DFT results

Formula, Symmetry, System, Functional, Calculated VBM–CBM gap [eV], measured
strontium zirconium lead oxide (Sr2ZrPbO6), Pm, -, r²SCANh, 3.0, -
O3-NaTiO2, R-3m, -, DFT (LDA), 0.0, -
calcium iron iodide (CaFe2I6), C2/m, -, hybrid DFT (HSE06), 2.8, -
NaCl-type cadmium sulfide, -, under biaxial strain of -1% in the (001) plane, DFT (r2SCAN), 0.6, unstrained CdS (P63mc): band gap 2.45 eV (298 K)
aluminum tantalum niobium oxide (Al2TaNbO8), Imm2, -, DFT (LDA), 2.0, -
CaSc2ZrO6, R3, -, r²SCAN0, 7.3, -
CaGa2SiN4, I-42m, P = 3 GPa, HSE03, 3.0, -
Lu2SbTe, C2/m, -, hybrid DFT (HSE06), 0.0, -
MgAcGeBr, R-3m, P = 1 GPa, r²SCAN+D3(BJ), 1.1, -
BaCo2Si2, I4/mmm, -, hybrid DFT (HSE06), 0.0, -
TiNbMo6, Amm2, -, hybrid DFT (HSE06), 0.0, -
SnGeO3, R-3, -, evGW@r²SCAN, 3.9, -
strontium scandium selenide (SrSc2Se4), Fd-3m, keeping the SrLu2Se4 lattice, DFT (PBEsol), 1.6, -
gold gallium telluride (AuGaTe2), P1, -, rev-vdW-DF2, 0.0, -
Ba2SrAg, P4/mmm, -, hybrid DFT (HSE06), 0.0, -
scandium niobate, I41/a, -, r²SCANh, 4.8, "ScNbO4 (monoclinic wolframite-type, P2/c): band gap 4.8 eV (powder, UV-vis diffuse reflectance)"
NaBiSe2, R-3m, on the lattice of NaErSe2, HSE12s, 1.7, -
NaCl-type calcium selenide, -, -, DFT (PBEsol), 1.9, band gap 3.85 eV
lead silicide (PbSi7), Cm, -, hybrid DFT (HSE06), 0.5, -
L12-ordered CrPt3, -, "+2.25% biaxial strain in (110), no Poisson relaxation", PBEsol+DMFT, 0.0, -
In3AlAs2Bi2, P3m1, -, HSE12+SOC, 0.0, -
CdPbSnS3, Pmn21, -, HLE16, 1.5, -
Lu-Y-Cu compound LuY2Cu, P4/mmm, -, TM, 0.0, -
gallium aluminum nitride (Ga3AlN4), R3m, +1.6% strain applied along the [11-20] axis, rev-vdW-DF2, 2.0, "Al0.25Ga0.75N (alloy): optical gap 4.2 eV (film, nanostructure, 10 K, approximate absorption edge, waveguide layer in GaN quantum dot heterostructure, photoluminescence excitation)"